DFT results

Within r2SCAN+U, tetragonal MgVSiO₄ (P4₁22, No. 91) is found to have a largest atomic moment of 2.15 μB, a magnetisation of 0.00 T and a lead of parallel spins over the best other order of -221 meV per magnetic atom.

Pb3BiNiNb3O13 (Cc) was studied in r²SCAN, where its largest atomic moment equals 1.63 μB, its magnetisation equals 0.00 T and its lead of parallel spins over the best other order equals -3 meV per magnetic atom.

orthorhombic Gd₂Mn₂Ni₅Cu₃ (Cmcm, No. 63) was studied in r²SCAN, where its largest atomic moment equals 7.17 μB, its magnetisation equals 0.40 T, its size of the spin polarisation at Fermi level equals 43 % and its lead of parallel spins over the best other order equals -94 meV per magnetic atom.

orthorhombic Ni₂CrWO₈ (Amm2, No. 38) was studied in r²SCAN, where its largest atomic moment equals 1.61 μB, its magnetisation equals 0.00 T and its lead of parallel spins over the best other order equals -11 meV per magnetic atom.

orthorhombic DyGa (Cmcm, No. 63) was studied in r²SCAN (remark: 4f moments left out), where its largest atomic moment equals 0.08 μB, its magnetisation equals 0.06 T, its size of the spin polarisation at Fermi level equals 38 % and its lead of parallel spins over the best other order equals 8 meV per magnetic atom. Experiment gives DyGa (Cmcm) an ordered moment of 9.8 μB (for Dy, give or take 0.2, at 3 K, by neutron diffraction).

hexagonal CrB₄O₆N (P6₃mc, No. 186) was studied in r2SCAN+U, where its largest atomic moment equals 2.40 μB, its magnetisation equals 0.00 T and its lead of parallel spins over the best other order equals -6 meV per magnetic atom.

triclinic CuNbO₃F (P1̄, No. 2) was studied in r2SCAN+U, where its largest atomic moment equals 0.73 μB, its magnetisation equals 0.00 T and its lead of parallel spins over the best other order equals -2 meV per magnetic atom.

trigonal NiPtS₂Br₂ (P3̄m1, No. 164) was studied in r2SCAN+rVV10, where its largest atomic moment equals 1.52 μB, its magnetisation equals 0.00 T and its lead of parallel spins over the best other order equals -2 meV per magnetic atom.

Within r²SCAN, trigonal Ba₃Sc₂IrO₉ (P3̄m1, No. 164) (remark: the magnetic order is undecided) is found to have a largest atomic moment of 1.07 μB and a magnetisation of 0.00 T.

Within r²SCAN, orthorhombic Co₂AlB₂ (Cmmm, No. 65) is found to have a largest atomic moment of 0.55 μB, a magnetisation of 0.00 T, a size of the spin polarisation at Fermi level of 0.00 % and a lead of parallel spins over the best other order of -7 meV per magnetic atom.

Within r²SCAN, L12 Fe3Ga (Pm-3m) is found to have a largest atomic moment of 2.60 μB, a magnetisation of 1.76 T, a size of the spin polarisation at Fermi level of 48 % and a lead of parallel spins over the best other order of 155 meV per magnetic atom. As measured, Fe3Ga (Fm-3m) has an ordered moment of 2.5 μB (for Fe).

monoclinic Bi₂FeCrO₆ (bismuth iron chromium oxide) (Pc, No. 7) was studied in r2SCAN+U, where its largest atomic moment equals 3.93 μB, its magnetisation equals 0.00 T and its lead of parallel spins over the best other order equals -85 meV per magnetic atom.

hexagonal Fe₃ZnSn₂ (P6/mmm, No. 191) was studied in r²SCAN, where its largest atomic moment equals 2.59 μB, its magnetisation equals 0.00 T, its size of the spin polarisation at Fermi level equals 0.00 % and its lead of parallel spins over the best other order equals -42 meV per magnetic atom.

orthorhombic TaVPt₄ (Pmmm, No. 47) was studied in r²SCAN, where its largest atomic moment equals 1.28 μB, its magnetisation equals 0.00 T, its size of the spin polarisation at Fermi level equals 0.00 % and its lead of parallel spins over the best other order equals -80 meV per magnetic atom.

Within r²SCAN, monoclinic FeCoGe₂ (P2₁, No. 4) is found to have a largest atomic moment of 1.95 μB, a magnetisation of 0.00 T, a size of the spin polarisation at Fermi level of 0.00 % and a lead of parallel spins over the best other order of -27 meV per magnetic atom.

Within r²SCAN, hexagonal Cr₂MoCN₂ (P6₃/mmc, No. 194) is found to have a largest atomic moment of 2.30 μB, a magnetisation of 0.00 T and a lead of parallel spins over the best other order of -198 meV per magnetic atom.

monoclinic MnRhO₄ (P2₁/c, No. 14) was studied in r2SCAN+U (remark: the magnetic order is undecided), where its largest atomic moment equals 2.61 μB, its magnetisation equals 0.39 T, its size of the spin polarisation at Fermi level equals 99 % and its lead of parallel spins over the best other order equals 4 meV per magnetic atom.

Within r2SCAN+rVV10, monoclinic CoNi₂Pt₂ (C2/m, No. 12) is found to have a largest atomic moment of 2.10 μB, a magnetisation of 0.80 T, a size of the spin polarisation at Fermi level of 68 % and a lead of parallel spins over the best other order of 72 meV per magnetic atom.

Within r2SCANh, VW6O12 (R3) (remark: the magnetic order is undecided) is found to have a largest atomic moment of 1.96 μB, a magnetisation of 0.14 T and a lead of parallel spins over the best other order of 0.0 meV per magnetic atom.

UNi3 (P63/mmc) was studied in r²SCAN, where its largest atomic moment equals 1.56 μB, its magnetisation equals 0.40 T, its size of the spin polarisation at Fermi level equals 72 % and its lead of parallel spins over the best other order equals 17 meV per magnetic atom.

Within r²SCAN, cubic Cu₁₂FeAl₃S₁₆ (I4̄3m, No. 217) is found to have a largest atomic moment of 3.12 μB, a magnetisation of 0.00 T, a size of the spin polarisation at Fermi level of 0.00 % and a lead of parallel spins over the best other order of -68 meV per magnetic atom.

Within r²SCAN, orthorhombic Sc₃Fe (Cmcm, No. 63) is found to have a largest atomic moment of 2.04 μB, a magnetisation of 0.00 T, a size of the spin polarisation at Fermi level of 0.00 % and a lead of parallel spins over the best other order of -55 meV per magnetic atom.

Within r2SCAN+U, monoclinic YBiFe₆(BO₃)₈ (P2, No. 3) is found to have a largest atomic moment of 4.04 μB, a magnetisation of 0.00 T and a lead of parallel spins over the best other order of -21 meV per magnetic atom.

Within r²SCAN, MnNi4Al2Ge (R-3m) is found to have a largest atomic moment of 3.67 μB, a magnetisation of 0.00 T, a size of the spin polarisation at Fermi level of 0.00 % and a lead of parallel spins over the best other order of -14 meV per magnetic atom.

tetragonal Mg₂Ni₄SiO₈ (I4/mmm, No. 139) was studied in r2SCAN+U, where its largest atomic moment equals 1.66 μB, its magnetisation equals 0.00 T and its lead of parallel spins over the best other order equals -106 meV per magnetic atom.

hexagonal La₅Pb₃Ge (P6₃/mcm, No. 193) was studied in r²SCAN, where its largest atomic moment equals 0.21 μB, its magnetisation equals 0.00 T, its size of the spin polarisation at Fermi level equals 0.00 % and its lead of parallel spins over the best other order equals -9 meV per magnetic atom.

Within r²SCAN, tetragonal Fe₃Al (triiron aluminide) (I4/mmm, No. 139) is found to have a largest atomic moment of 2.64 μB, a magnetisation of 1.78 T, a size of the spin polarisation at Fermi level of 34 % and a lead of parallel spins over the best other order of 150 meV per magnetic atom. Experimentally, Fe3Al (Fm-3m) has a saturation magnetisation of 1.4 T. Experimentally, Fe3Al (ordered bcc, Fm-3m) has an ordered moment of 2.14 μB (for Fe, Fe site with eight Fe neighbours).

Within r2SCAN+U, trigonal Mg₄NiO₅ (P3̄m1, No. 164) (remark: the magnetic order is undecided) is found to have a largest atomic moment of 1.68 μB, a magnetisation of 0.08 T and a lead of parallel spins over the best other order of -72 meV per magnetic atom.

tetragonal FeZnGa₂ (P4₂/mnm, No. 136) was studied in r²SCAN, where its largest atomic moment equals 1.69 μB, its magnetisation equals 0.00 T, its size of the spin polarisation at Fermi level equals 0.00 % and its lead of parallel spins over the best other order equals -9 meV per magnetic atom.

tetragonal Li₃Mn₄As₄ (P4̄2m, No. 111) was studied in r²SCAN, where its largest atomic moment equals 3.93 μB, its magnetisation equals 0.00 T, its size of the spin polarisation at Fermi level equals 0.00 % and its lead of parallel spins over the best other order equals -307 meV per magnetic atom.

trigonal CoGa (P3̄1m, No. 162) was studied in r²SCAN (remark: the magnetic order is undecided), where its largest atomic moment equals 2.11 μB, its magnetisation equals 0.19 T, its size of the spin polarisation at Fermi level equals 8 % and its lead of parallel spins over the best other order equals 0.0 meV per magnetic atom.

Within r²SCAN, Co6AlGe (P4/mmm) is found to have a largest atomic moment of 1.98 μB, a magnetisation of 1.18 T, a size of the spin polarisation at Fermi level of 15 % and a lead of parallel spins over the best other order of 150 meV per magnetic atom.